DFT results

SnMn2BaSb in P4/nmm, tetragonal
functional: r2SCAN
density: 5.95 g cm⁻³
formation energy ΔE_cp relative to the most competing phases: 43 meV atom⁻¹
atomisation energy per atom: 3.41 eV atom⁻¹
density of states at the Fermi level: 0.20 per eV per atom

CrMn2F6 in P21/c, monoclinic
functional: r2SCAN+U
formation energy: -2.85 eV atom⁻¹

Be2RbF5 in P321, trigonal
functional: HSE06
atomic volume: 15.2 Å3/atom
expt.: Be2RbF5 (P1): volume 14.31 Å³/atom (diffraction)

KGd2CrS5 in Cmcm
functional: PBE
atomic volume: 23.3 Å3/atom